DFT results

| Compound | Symmetry | Case | Method | Remark | Calculated band gap E_g [eV] | experimental value |
|---|---|---|---|---|---|---|
| monoclinic Bi2 Sb2 Se1 Te5 | Cm, #8 | - | PBE+D3(BJ) | doubtful: the gap is so narrow that the bands may be crossed or inverted | 0.11 | - |
| MgTa2O6 | P42/mnm | (001) surface, 9.2 Å film | PBE0@PBE | - | 5.30 | bulk MgTa2O6 (P42/mnm): band gap 4.28 eV (absorption edge in optical transmission) |
| ZnS | P42/mnm | (001) surface, 7.6 Å film | HSE06@PBE | - | 3.76 | bulk ZnS (zinc blende, F-43m): band gap 3.7 eV |
| orthorhombic Cr2 Ge6 Mo1 | C222, #21 | (001) surface, 6.7 Å thick layer | DFT-PBEsol | doubtful | 0.00 | - |
| rhombohedral La1 Na1 O2 | R-3m, #166 | - | DFT-r2SCAN | - | 4.69 | - |
| low cristobalite (SiO2) | - | - | HSE06@PBE | - | 7.57 | SiO2 (amorphous, fused silica): band gap 9.0 eV (298 K) |
| trigonal Al2 Ga9 In1 S9 Se3 | P31m, #157 | - | DFT (LDA) | - | 1.14 | - |
| monoclinic Mo1 S2 Se4 Te2 W3 | Pm, #6 | - | HSEsol | - | 1.09 | - |